First-principles data

Cu₂CoTi(110) surface (Pmmm, orthorhombic), 4.3 Å thick layer by revPBE (remark: doubtful) => calculated band gap 0.00 eV
SnSiO₄ (Cmmm, orthorhombic) by HSE06@PBE => calculated band gap 4.03 eV
V₂NbTa₃N₆ (P3, trigonal) by DFT (PBE) => calculated band gap 0.00 eV
SnCu₃, (0001) surface slab, roughly 9 angstroms thick by PW91 => calculated band gap 0.00 eV
BaSrTiPbO6 (Cm) by r2SCANh => calculated band gap 2.89 eV
ZnCaMg₄Cl₁₂, freestanding sheet by DFT (PBEsol) => calculated band gap 4.90 eV
tungsten(110) surface, 9.0 Å thick layer by PW91 => calculated band gap 0.00 eV [experiment: bulk W (Im-3m): band gap = 0 eV (a metal, no gap)]
In₂PAs(112̄0) surface (P3m1, trigonal), 4.3 Å thick layer by HSE03 => calculated band gap 2.40 eV
ilmenite cobalt titanate(0001) surface, 13.8 Å thick layer by WC => calculated band gap 0.00 eV [experiment: bulk CoTiO3 (R-3): band gap = 2.28 eV]
indium(I) chloride, (001) surface slab, thickness of about 9 Å, with substitution of the outermost In by Au by DFT-LDA => calculated band gap 2.47 eV
Al₂GaIn₂As₅ (Cm, monoclinic) by HSE06@PBE => calculated band gap 1.29 eV
Ga₂TeSe (P3̄m1, trigonal), freestanding sheet, 1L by r2SCAN+D3(BJ) => calculated band gap 1.72 eV [experiment: GaTe0.5Se0.5 (alloy, monoclinic, C2/m): band gap = 1.8 eV (nanostructure, photoluminescence)]
BaSi2 (P6/mmm), (11-20) surface, 10.2 Å film by DFT (PBE) => calculated band gap 0.00 eV [experiment: bulk BaSi2 (orthorhombic BaSi2 type, Pnma): band gap = 1.3 eV (300 K, indirect)]
CsGeBr₂Cl (Cm, monoclinic) by HSE06@PBE => calculated band gap 1.90 eV
MgCdS2 (R-3m), (11-20) surface, 15.2 Å film by HSE06@PBE => calculated band gap 1.84 eV
Ni₆PtPdCo₆Fe₂ (I4mm, tetragonal) by AM05 => calculated band gap 0.00 eV
Al₃As₂P (I4̄m2, tetragonal) by DFT-LDA => calculated band gap 1.43 eV
rutile TiO2 (P42/mnm) by HSEsol => calculated band gap 3.33 eV [experiment: band gap = 3.05 eV (rutile, approximate)]
zinc-blende gallium nitride(110) surface, 9.6 Å thick layer by HSE06@PBE => calculated band gap 2.62 eV [experiment: bulk GaN (zincblende, F-43m): band gap = 3.23 eV (direct, modulated photoreflectance)]
Cs2PtBr6, (110) film, about 8 Å thick (on the ordered crystal's own axes), with Cl for the outermost Br by HSE06@PBE => calculated band gap 2.86 eV
Bi₂HfSrSb₄ (P4/mmm, tetragonal) by DFT (PBEsol) => calculated band gap 0.00 eV
1T-Nb₂CS₂ (P3̄m1, trigonal) by r2SCAN meta-GGA => calculated band gap 0.00 eV [experiment: Nb2CS2 (MXene): band gap = 0 eV (a metal, no gap)]
skippenite (Bi2Se2Te) (R-3m) by r2SCAN+D3(BJ) => calculated band gap 0.99 eV [experiment: Bi2Se2Te (alloy, R-3m): band gap = 0.25 eV (ARPES at 10-80 K)]
InYN₂(001) surface (I4₁/amd, tetragonal), 7.0 Å thick layer by HSE06 hybrid DFT (remark: doubtful: the step to a band edge, which was taken from another method's bands, may not hold here) => calculated band gap 0.54 eV